Computed values

Task: estimate the r²SCAN result for scheelite-type BaMoO₄ (space group No. 88).
Answer: bulk modulus B0 63 GPa
As measured, it has a bulk modulus of 56 GPa (scheelite, high-pressure synchrotron powder X-ray diffraction).

Q: What does an optimally tuned hybrid with spin-orbit coupling give for wurtzite-stannite Cu₂HgSiS₄?
A: The calculated band gap Eg is 1.86 eV.

Task: estimate the Boltzmann equation in r²SCAN result for La₃Al₅O₁₂ garnet.
Answer: relative coherence contribution to the lattice thermal conductivity at room temperature (BTE, r2SCAN) 12.40 %, anisotropy factor κ_lat(max)/κ_lat(min) at room temperature from the BTE with the r2SCAN meta-GGA 1.00, κ_lat along the lowest-conductivity axis (T = 300 K, r²SCAN) 7.80 W/(m·K), mean fractional phonon linewidth at room temperature from r²SCAN Boltzmann transport calculations 1.40 % and κl,avg (300 K, phonon BTE, r2SCAN) 7.77 W/(m·K)

Q: What does r²SCAN give for MgZnSnO₄ (space group No. 74)?
A: The r2SCAN electronic dielectric constant is 3.66.